DFT results

Hf2 O1 S1 (P6₃/mmc) | SOGGA | mean density of states in a window of roughly ±0.2 eV centred on EF: 0.347 states/eV per atom
CuAl (Pmma), on the lattice of AgAl | revTPSS | mean density of states in a window of roughly ±0.4 eV centred on EF: 0.294 states/eV per atom
Al1 Mg2 Zr2 (I4/mmm) | revTPSS | V/N: 20.9 Å^3/atom
Al3 As1 Sb2 (P3m1), -2.4% biaxial strain in the (0001) plane | r2SCAN meta-GGA | perpendicular strain ε⊥ along the (0001) normal: 1.246 %
Ag2 Au1 Sn2 (P3m1), on the lattice of Pd2AuSn2 | WC | mean density of states in a window of roughly ±0.2 eV centred on EF: 0.344 states/eV per atom
In5AlSb4As2 (P3m1) | r2SCAN meta-GGA | calculated band-gap energy: 0.00 eV
ordered Ga₀.₂₅Sc₀.₂₅Al₀.₅N (Cm) | r2SCAN+rVV10 | E_f: -1.32 eV per atom
Ag2 O8 Pb1 Se2 (R-3m) | r2SCAN meta-GGA | CBM effective mass: 0.50 m₀
ordered Ga₀.₇₅Al₀.₂₅P (Cm) | r2SCAN meta-GGA (remark: without LO-TO splitting) | highest optical phonon frequency at Γ: 465 cm^-1
BeO (F-43m) | r2SCAN meta-GGA | vt (polycrystal): 7.345 km s⁻¹ | Debye temperature derived from elastic moduli: 1271 K; vs expt.: BeO (P63mc): transverse speed of sound = 7.11 km/s (isotropic average), Debye temperature = 1173 K (approximate)
CsCl-type PdAl, +2.4% biaxial strain in the (001) plane, other dimensions held | SG4 | calculated band-gap energy: 0.00 eV
Ga4Se3S5 (P1), +2.4% biaxial strain in the (001) plane, other dimensions held | DFT (PBEsol) (remark: doubtful) | εs: 11.8
ZnGa2SiAs4 (I-42m), +2% biaxial strain in the (100) plane | OFR2 | strain-induced change in total energy: 6.205 meV atom⁻¹ | mean in-plane stress σ∥ (positive = tensile): 2.340 GPa
chalcopyrite CuInSe₂ (I-42d) | HSE06 hybrid DFT | calculated Eg (direct): 0.772 eV; vs expt.: band gap = 1.02 eV (chalcopyrite, approximate)
Ag (Fm-3m) | DFT (PBEsol) | room-temperature resistivity: 1.6 μΩ cm; vs expt.: resistivity = 1.59 μΩ cm (DC)
Au1 Cu1 Hf1 In1 (F-43m), on the lattice of HfPdCuIn | HSE06 hybrid DFT | mean density of states in a window of roughly ±0.2 eV centred on EF: 0.267 states/eV per atom | Fermi velocity averaged over the Fermi surface: 8.798 10⁵ m/s
Al3 Ir2 Rh1 (P4/mmm) | DFT (PBEsol) | mean density of states in a window of roughly ±0.2 eV centred on EF: 0.231 states/eV per atom | G_Hill: 118.3 GPa | VRH Young's modulus: 303.9 GPa | elastic constant C11: 371.7 GPa | elastic constant C12: 165.9 GPa | elastic constant C13: 170.0 GPa
ordered Sr₀.₅Ca₀.₅BiO₃ (R3), -0.75% biaxial strain in the (10-10) plane | DFT (PBEsol) (remark: without LO-TO splitting) | highest optical phonon frequency at Γ: 595 cm^-1
ordered Mg₀.₂₅Zn₀.₇₅Te (P-43m) | HSE06 hybrid DFT | V/N: 30.2 Å^3/atom
Al2 Ni3 Ti1 (P4/mmm) | DFT (PBEsol) | lowest optical phonon frequency at Γ (imaginary shown as negative): 126.3 cm^-1
Pt2 Si1 (Immm) | r2SCAN meta-GGA | V/N: 14.4 Å^3/atom; vs expt.: Pt2 Si1 (I4/mmm): volume = 15.49 Å³/atom (diffraction)
Ag1 Ga1 Hf4 N2 (P-6m2) | HSE06 hybrid DFT (remark: doubtful: it includes the strain energy of another functional's geometry) | E_f: -1.03 eV per atom
Mo3 Ta4 (P6/mmm) | r2SCAN meta-GGA | lowest optical phonon frequency at Γ (imaginary shown as negative): 90.99 cm^-1
Ag2 Hg1 Pb1 Te4 (I-42m) | r2SCAN meta-GGA | mean density of states in a window of roughly ±0.2 eV centred on EF: 0.226 states/eV per atom